Calculated properties

formula  symmetry  functional  theoretical smallest valence-to-conduction band separation at the same k-point [eV]  measured
Cd5Te4Se  R3m  r2SCAN+rVV10  0.82  Cd5Te4Se (alloy, F-43m): band gap 1.43 eV (photoluminescence)